With r2SCAN, we obtain for rhombohedral Co$_{8}$AgLi$_{7}$C$_{32}$O$_{32}$ [No. 160] a V/N of 17.2 A^3/atom. With r2SCAN+rVV10, we obtain for GeSiS3 [P21] a formation energy from the elements of -0.53 eV per atom. Calculations on cubic BeCo$_{2}$Si [No. 225] with PBEsol, with faces that a learned potential relaxed and DFT didn't yield a nanoparticle formation energy ΔE$_{f}$ at a size of 5 nm, using slab models relaxed only with a machine-learned interatomic potential of -0.460 eV per atom. With r2SCAN, we obtain for triclinic ScBeZnMgNaSe$_{5}$ [No. 1] (anion: Se) a ΔE$_{rxn}$ for hydrolytic decomposition yielding H$_{2}$Se of -1.51 eV per H₂O. With r2SCAN, we obtain for the hexagonal WTaHf$_{3}$Si$_{3}$N(11$\bar{2}$1) surface [No. 188] a surface energy γ of 2.41 J/m2. With r2SCAN, we obtain for Ga$_{3}$Sc$_{2}$Lu$_{3}$O$_{12}$ garnet a V/N of 11.8 A^3/atom. Calculations on the orthorhombic Ti$_{2}$ZrN(100) surface [No. 65] with r2SCAN yield a surface energy γ of 1.97 J/m2. Calculations on Cd3Zn4Al4Se12 [P1] with DD-r2SCANH with spin-orbit coupling yield a computed energy gap of 3.30 eV. With PBEsol, we obtain for WPt3 [P-3m1] a formation energy from the elements of -0.17 eV per atom. Calculations on cubic Ru$_{2}$YSb [No. 225] with HSE06 yield a computed E$_{g}$^dir of 0.21 eV and a computed band-gap energy (incl. SOC) of 0.09 eV. With r2SCAN, we obtain for Cu3TaTe4 [P-43m] a crystal density of 6.91 g cm⁻³, a formation energy with respect to competing phases of -91 meV/atom and a cohesive energy per atom of 3.92 eV per atom. Calculations on tetragonal InNi$_{5}$Te$_{2}$ [No. 139] with r2SCAN (remark: the magnetic order is undecided) yield a net magnetization of 0.00 μB per atom. With r2SCAN+U+rVV10, we obtain for CuGeO3 [P21/m] a net magnetization of 0.00 μB per atom. Calculations on ZnPtTe4 [P2/m] with HSE06 yield a computed energy gap of 0.00 eV. With the study of a defect in HSE06 (with r2SCAN+rVV10's lattice and size correction), we obtain for F on O's site in Ca2CdO3 [P-3m1] a F donor level below the conduction band minimum (HSE06) of 0.03 eV, an acceptor transition level of the defect above the valence band maximum (HSE06) of 3.95 eV and a deepest defect level from the nearest band edge (HSE06) of 0.03 eV. With r2SCAN+rVV10, we obtain for Ca2RuH6 [Fm-3m] a net magnetization of 0.00 μB per atom. With r2SCAN, we obtain for monoclinic Ag$_{10}$RuP$_{4}$O$_{16}$F [No. 5] a V/N of 13.7 A^3/atom. Calculations on trigonal Be$_{2}$ZrThSi$_{2}$ [No. 164] with r2SCAN yield a V/N of 16.7 A^3/atom. Calculations on rhombohedral Nb$_{8}$CuSi$_{2}$S$_{16}$F$_{6}$ [No. 160] with vdW-DF3-opt2 yield a net magnetization of 0.00 μB per atom. In the lab, CdI2 (P3m1) shows a volume of 35.47 Å³/atom (diffraction). With r2SCAN+rVV10, we obtain for tetragonal CdI$_{2}$ [No. 137] a V/N of 40.6 A^3/atom. Calculations on hexagonal WZr$_{2}$C$_{3}$ [No. 194] with r2SCAN yield a bulk elastic modulus of 282 GPa. With RPBE, we obtain for the monoclinic Ga$_{5}$GeBiAs$_{3}$(100) surface [No. 8] (remark: relaxed again to a volume 8% larger than its try's) a DFT (RPBE) adsorption energy for H* of -0.33 eV, a RPBE adsorption energy of OH of -0.10 eV and a RPBE adsorption energy difference ΔE_H − ΔE_OH of -0.23 eV. Calculations on rhombohedral Al$_{7}$Ta$_{6}$ [No. 166] with r2SCAN yield a net magnetization of 0.00 μB per atom. Experiment gives La (P63/mmc) a cohesive energy of 103 kcal/mol. Experiment gives La (α, P63/mmc) a density of 6.17 g/cm³ (300 K). With r2SCAN+rVV10, we obtain for cubic La [No. 213] a crystal density of 6.35 g cm⁻³, a formation energy with respect to competing phases of 76 meV/atom, a cohesive energy per atom of 4.15 eV per atom and a D(E$_{F}$) of 1.10 per eV per atom. Calculations on CsTh2As2P [P3m1] with r2SCAN+rVV10 yield a V/N of 32.0 A^3/atom. With HSE06, we obtain for orthorhombic Mo$_{2}$CrGd$_{2}$O$_{12}$ [No. 32] a computed energy gap of 4.06 eV. Calculations on the (110) surface of Ta2Os [I4/mmm] with r2SCAN yield an E$_{vac}$ − E$_{F}$ of 4.60 eV. With r2SCAN, we obtain for MgBe2(PO4)2 [P21/c] a rigidity modulus of 64 GPa and a Young's modulus of 161 GPa. Calculations on Zr2Te2I [P-3m1] with r2SCAN+D4 yield a V/N of 28.3 A^3/atom. When Sc2S3 (Fddd) is measured, the band gap is 2.53 eV (powder, diffuse reflection spectroscopy). Calculations on orthorhombic Sc$_{2}$S$_{3}$ [No. 70] with G₀W₀@r2SCAN yield a lowest direct r2SCAN+G0W0 bandgap of 2.53 eV and a lowest direct bandgap relative to the fundamental bandgap (one-shot GW from r2SCAN) of 0.03 eV. With r2SCAN, we obtain for the tetragonal Al$_{2}$ZnRh$_{2}$Li$_{2}$Si(112) surface [No. 115] a surface energy γ of 1.29 J/m2. Calculations on trigonal Na$_{2}$BH$_{4}$Cl [No. 164] with G₀W₀@r2SCAN yield a computed G₀W₀ gap of 8.68 eV.